Computed values

crystal & symmetry & method & volume [Å3/atom] & observed \\
\hline
Pr$_2$ZnTiO$_6$ & No. 148 & r²SCAN & 12 & - \\
CrGeTe$_2$ & No. 123 & HSE06 & 25 & - \\
YRu2P2 & I4/mmm & GGA-PBEsol & 15 & - \\
LaBiOSe$_2$ & No. 129 & r²SCAN+rVV10 & 25 & - \\
HfNBr (hafnium nitride bromide) & No. 129 & r²SCAN+D4 & 24 & HfNBr (Pmmn): volume 21.12 Å³/atom (diffraction) \\
Ba$_2$ZnTeO$_6$ & No. 225 & r²SCAN & 14 & - \\
PdRhTe$_2$ & No. 164 & r²SCAN & 21 & - \\
Ca$_{19}$CrS$_{20}$ & No. 39 & r²SCAN & 23 & - \\
LaHBr & No. 166 & vdW-DF-cx & 24 & - \\
TiNF & Pmmn & r²SCAN+D4 & 11 & - \\
ThNH & No. 62 & r²SCAN+rVV10 & 15 & - \\
BiMgAsTe$_4$ & No. 11 & r²SCAN+rVV10 & 32 & - \\
MoRuSi & No. 62 & r²SCAN & 14 & - \\
rock-salt scandium antimonide & - & BEEF-vdW & 26 & volume 25.05 Å³/atom (diffraction) \\
UAu$_2$Pb & No. 194 & r²SCAN & 24 & - \\
NdPt$_2$H$_2$ & No. 191 & r²SCAN & 14 & - \\
alpha-LaS2 & P21/c & r²SCAN & 23 & LaS2 (Pnma): volume 22.93 Å³/atom (diffraction) \\
Ti$_5$(CN$_2$)N$_4$ & No. 166 & r²SCAN & 10 & - \\
Rb$_2$Li$_2$SiO$_4$ & No. 2 & r²SCAN & 15 & - \\
Ta$_7$Mo$_2$In & No. 129 & r²SCAN+rVV10 & 18 & - \\
δ′-niobium nitride & No. 194 & GGA-PBE & 11 & volume 10.55 Å³/atom (diffraction) \\
ThSi2-type BaGe2 & I41/amd & GGA-PBE & 29 & volume 27.76 Å³/atom (diffraction) \\
Tb$_2$W$_2$Si$_2$C & No. 12 & r²SCAN & 20 & - \\
Rb2O2 & Immm & r²SCAN & 22 & - \\
Ba$_3$NiCu$_2$ & No. 12 & r²SCAN & 35 & - \\
SrYAsS & P4/mmm & r²SCAN & 26 & - \\
Ca3Zr2Ta2N8 & C2/m & r²SCAN & 14 & - \\
TbFe2Si2 & I4/mmm & r²SCAN & 16 & - \\
La3AsS3 & R3c & r²SCAN & 25 & - \\
Ca5YPt2 & P-1 & r²SCAN & 31 & - \\
D022 hafnium trialuminide & - & r²SCAN & 17 & - \\
Hg$_3$Te$_2$Br$_2$ & No. 199 & r²SCAN & 33 & volume 31.01 Å³/atom (diffraction) \\